Computed values

Co2PtAl3 [P4/mmm]; r2SCAN; density 8.862 g/cm3; mean distance to the closest neighbouring atom 2.490 angstrom; lattice parameter a 2.802 angstrom; c lattice constant 9.402 angstrom; average distance d_avg from Al to the 13 nearest atoms 2.642 angstrom
IrGe [Pnma, no. 62]; HISS; calculated band gap 0.0 eV; vs observed: band gap = 0 eV (B13, MnP type, a metal, no gap)
ferrous chloride, two-dimensional crystal, parallel bilayer, Cl-on-Cl stacking; rev-vdW-DF2; work function 5.7 eV
Cr2B [I4/mcm]; SevenNet-0 (machine-learned potential); enthalpy of formation -0.5 eV atom⁻¹
anti-CdI2-type tantalum hemicarbide; rev-vdW-DF2; atomic volume 14 Å³ per atom; vs observed: volume = 13.77 Å³/atom (293 K, diffraction)
1T-NbS2 [P-3m1]; GFN1-xTB (tight binding) (remark: doubtful: it relaxed to a cell whose proportions differ from the given one's by over 8%); atomic volume 15 Å³ per atom
sodium niobate [P4mm, no. 99]; PBEsol; median ħω of optical transitions 5.400 eV
CuO [P42/mmc]; MACE-MPA-0 (machine-learned potential); bulk modulus K 132 GPa
ordered TiTa0.5Nb0.5Bi [P4mm, no. 99], 1:1 superlattice; r2SCAN; atomic volume 20 Å³ per atom
Ti2W2C3 [C2/m, no. 12]; OFR2; calculated band gap 0.0 eV
silver(II) fluoride [Immm, no. 71]; r2SCAN+D3(BJ); atomic volume 14 Å³ per atom; vs observed: AgF2 (Pbca): volume = 13.59 Å³/atom (diffraction)
ordered RuPSe0.5S0.5 [P-1, no. 2], 4:4 superlattice; r2SCAN; enthalpy of formation -0.6 eV atom⁻¹